Formula; Space group; Case; Functional; Remark; Result; experiment
FeAu5; Cmmm; on the lattice of PdAu5; PBEsol; -; net moment 0.5 μB/atom; -
PbZrO3; P21/m, #11; at a pressure of 4 GPa; PBEsol; -; "lowest optical phonon at the zone centre (negative if imaginary) 52.81 cm⁻¹; mean electronic relative permittivity 6.589; long-wavelength refractive index (mean over directions) 2.567"; PbZrO3 (Pbam) at ambient pressure: electronic permittivity 4.8, refractive index 2.18 (at 589 nm, middle principal value)
zinc-blende GaAs; -; under +4.5% shear between [001] and [110]; PBEsol; -; calculated band gap 0.2 eV; unstrained GaAs (F-43m): band gap 1.42 eV (298 K, direct)
Zr3NiO; Cmcm, #63; ε_biax = +1.5% in the (010) plane, all other strains zero; r²SCAN; -; lowest optical phonon at the zone centre (negative if imaginary) 87.67 cm⁻¹; -
W3Ge4; I4/mmm; -; PBEsol; -; energy of formation 0.0 eV/atom; -
Mg3N2; P63/mmc; -2.25% biaxial strain in the (0001) plane; LDA; -; volume 12 Å³/atom; -
Ag2CdGeS3Se; Cm, #8; -; r²SCAN; -; mean electron mass 0.14 m_e; -
CuGaC4N4; P-43m, #215; under uniaxial strain of +1.5% in the [111] direction; HSE06; -; calculated band gap 4.7 eV; -
CdMg4S2Se3; R3m; -; r²SCAN; without LO-TO splitting; top optical phonon 388 cm-1; -
MgZn3Se4; Pm, #6; -; HSE06; -; volume 24 Å³/atom; -
HfTiB4; P6/mmm; 1 + 1 superlattice; r²SCAN; doubtful: the average over energy may be far from the value at the Fermi level itself, and can even change the other way; density of states within about 0.4 eV of the Fermi level 0.121 states/eV per atom; -
Ru2Cu2Zn3Cd; Fmmm; -; r²SCAN; -; "lattice constant a 6.778 Å; lattice constant b 7.903 Å; lattice constant c 8.193 Å; density 9.653 g/cm³; mean distance to the nearest neighbour 2.603 Å; shortest distance from Zn to its first shell of neighbours 2.603 Å"; -
MgHfAs2; R-3m, #166; -; r²SCAN; -; calculated band gap 0.0 eV; -
PtRhB2; I-4m2, #119; -; HSE06; without LO-TO splitting; top optical phonon 806 cm-1; -
Mn3Si4; I4/mmm, #139; -; r²SCAN; -; density of states within about 0.2 eV of the Fermi level 0.644 states/eV per atom; -
CdGa2PbAs4; I-42m; -; r²SCAN; -; lowest optical phonon at the zone centre (negative if imaginary) 54.62 cm⁻¹; -
GaVO4; Cmcm, #63; -; PBEsol; -; volume 11 Å³/atom; -
Cu5In; P-62m, #189; -; HSE06; -; density of states within about 0.2 eV of the Fermi level 0.238 states/eV per atom; -
SrThBr6; R-3, #148; -2% isotropic strain within the (0001) plane; PBEsol; without LO-TO splitting; top optical phonon 187 cm-1; -
Si-III; -; under uniaxial strain of +1.5% in the [001] direction; SG4; -; volume 18 Å³/atom; unstrained Si (Ia-3): volume 18.26 Å³/atom (diffraction)
SrZrAs2O8; C2/m, #12; at a pressure of 12 GPa; PET-OMAD-S+D3(BJ) (machine-learned potential); -; volume 12 Å³/atom; -
Sr2TlInBr6; R3, #146; -; r²SCAN; -; volume 39 Å³/atom; -
B19 MoPt; -; -1.6% isotropic strain within the (010) plane; MEAM (force field); -; lowest optical phonon at the zone centre (negative if imaginary) 84.10 cm⁻¹; -
AgNb2B6; P6/mmm, #191; -; vdW-DF3-opt1; -; density of states within about 0.2 eV of the Fermi level 0.332 states/eV per atom; -